Calculated properties

rocksalt RbF by DFT-PBEsol -> bulk modulus K 29 GPa; vs lab value: bulk modulus = 28 GPa (single crystal, from single-crystal elastic constants)
Ba₂TiO₄ (I4/mmm, No. 139) by DFT-PBEsol -> bulk modulus K 116 GPa